First-principles data

compound & space group & theory & result & experiment \\
\hline
Ti₃Li₄S₈ & R3̄m & r2SCAN meta-GGA & non-SOC r2SCAN band gap 0.46 eV & - \\
SnBa₂As₂ & P2₁/c & r2SCAN+rVV10 & energy offset between the first and second valence bands 0.00 eV & - \\
LaY2In & I-4m2 & r2SCAN meta-GGA & net magnetization 0.42 μB per atom & - \\
PuKRb₂F₆ & C2/m & r2SCAN+U & depth of the other spin channel's band edge below the valence band maximum 4.41 eV; opposite-spin conduction band edge above the CBM 0.14 eV & - \\
Au₂PdSr₅ & I4/mcm & r2SCAN meta-GGA & calculated band gap including spin-orbit coupling 0.00 eV & - \\
Ba8Pd2As & P-1 & r2SCAN+rVV10 & atomic volume 43.6 Å3/atom & - \\
InIr₂Mg₂Sc₅ & P4/mbm & r2SCAN meta-GGA & free-carrier plasma energy without interband screening 2.98 eV; smallest principal value of unscreened ħω_p 2.64 eV; energy of the lowest plasmon mode 12.85 eV; plasmonic quality factor −ε_1/ε_2 at 633 nm 0.03; solar absorptance of an opaque sample 43 %; T_lum (film thickness 10 nm) 31 % & - \\
AlPd₂MgLa & P4/nmm & r2SCAN meta-GGA & spectral reflectance R(λ) at 450 nm 46 %; spectral reflectance R(λ) at 550 nm 57 %; spectral reflectance R(λ) at 633 nm 63 %; spectral reflectance R(λ) at 650 nm 64 % & - \\
AgCu₄Tm & F4̄3m & r2SCAN meta-GGA & absorptive part of the interband relative permittivity at 3 eV 8.5; absorptive part of the interband relative permittivity at 5 eV 5.0 & - \\
LuPtSi & Pnma & r2SCAN meta-GGA & average Bader volume per Lu atom 13.7 Å³; average Bader volume per Pt atom 24.4 Å³; average Bader volume per Si atom 15.0 Å³ & - \\
CoCdTl₂F₆ & R3̄m & r2SCAN+U & net magnetization 0.00 μB per atom & - \\
Sc2Zr2Co2In5 & P2/m & r2SCAN meta-GGA & stiffness matrix element C44 58.3 GPa; stiffness matrix element C55 37.8 GPa; stiffness matrix element C66 63.9 GPa; stiffness matrix element C15 -12.3 GPa; stiffness matrix element C25 -2.4 GPa; stiffness matrix element C35 7.5 GPa & - \\
TaO₂ & Pbca & GW (G0W0@HSE06) & calculated direct band gap 0.69 eV; QP weight at the VBM 0.74; quasiparticle weight at the conduction band minimum 0.76 & TaO2 (P42/mnm): band gap = 0.3 eV (film, spectroscopic ellipsometry) \\
ThCe₃Na₃S₈ & R3̄m & r2SCAN+rVV10 & calculated direct band gap 0.91 eV; calculated band gap including spin-orbit coupling 0.85 eV & - \\
Cu₄SiP₁₀ & R3m & r2SCAN meta-GGA & Bader partial charge averaged over Cu sites 0.22 e; Bader partial charge averaged over Si sites 0.72 e; Bader partial charge averaged over P sites -0.16 e & - \\
PdCa₂Si₃ & P6/mmm & r2SCAN meta-GGA & Ca 3d contribution to N(E_F) in states per eV per Ca atom 0.17; Pd 4d contribution to N(E_F) in states per eV per Pd atom 0.11; Si 3p contribution to N(E_F) in states per eV per Si atom 0.25 & - \\